Computed values

We ran DFT (PBE) on PbFe2SnO6 (space group P4/mmm) (remark: doubtful) and found that its degree of spin polarisation around EF is 9.42 %.

When trigonal ordered Cd0.5Zn0.5O (space group P3m1) (+1% uniaxial strain along [0001]) is calculated with PET-OMat-S+D3(BJ) (machine-learned potential), the cell volume per atom is 14 Å3/atom.

When rhombohedral As2FeGaO6 (space group R3) is calculated with PBE+U, the net magnetic moment μ is 0.5 μB/atom.

We ran PBE+D3(BJ) on LiInBr2I2 (space group P2/m) (-1% biaxial strain in the (100) plane) and found that its cell volume per atom is 30 Å3/atom.

When HfZrN2 (space group P4/mmm) is calculated with PET-OMAD-S (machine-learned potential), the cell volume per atom is 12 Å3/atom.

We ran r2SCAN meta-GGA on orthorhombic RuCoPtNi (space group Pmmm) and found that its net magnetic moment μ is 1.4 μB/atom.

When cubic ordered Na1.5Li0.5O (space group Pn-3m) is calculated with HSE06 hybrid DFT, the theoretical direct band gap is 4.001 eV.

We ran DFT (PBEsol) on rhombohedral TiSi3O8 (space group R3m) (-3% uniaxial strain along [1-100]) and found that its hole effective mass mh* harmonically averaged over directions is 1.429 mₑ, its strain-induced change in total energy is 5.876 meV atom⁻¹ and its σ_uniaxial (tensile > 0) is -3.163 GPa.

When RuMn (space group Pm-3m) is calculated with PET-OMat-S (machine-learned potential) (remark: without LO-TO splitting), the ω_max(Γ) is 221 cm^-1.

We ran DFT (PBE) on orthorhombic Zn3O2S (space group Imm2) and found that its cell volume per atom is 15 Å3/atom.

In the lab, GeSe (Pnma) shows a volume of 22.91 Å³/atom (diffraction). We ran PET-MAD-S 1.6 (machine-learned potential) on cubic germanium(II) selenide and found that its cell volume per atom is 22 Å3/atom.

We ran DFT-LDA on monoclinic CuIn2Al3O8 (space group Cm) (+1.6% biaxial strain in the (001) plane) and found that its net magnetic moment μ is 0.0 μB/atom.

We ran TPSS on KMgYN2 (space group P-4m2) (at 3 GPa) and found that its me* is 0.33 mₑ.

We ran GFN1-xTB (tight binding) on trigonal ordered W0.5Mo0.5S1.75Se0.25 (space group P3m1) (-1% biaxial strain in the (0001) plane) (remark: doubtful: it relaxed to a cell whose proportions differ from the given one's by over 8%) and found that its cell volume per atom is 17 Å3/atom.

Measurements on ZrSiO4 (amorphous) find a band gap of 6.0 eV. We ran PBE+D2 on monoclinic zirconium(IV) silicate (ZrSiO4) (space group P2/c) and found that its theoretical VBM–CBM gap is 3.5 eV.

When hexagonal HgPbS2 (space group P-6m2) is calculated with rev-vdW-DF2, the mass per unit volume is 6.023 g cm⁻³, the mean nearest-neighbour distance is 2.602 Å, the cell parameter a is 4.180 Å, the lattice parameter c is 17.20 Å and the avg. NN distance at the Pb site (3 neighbors) is 2.739 Å.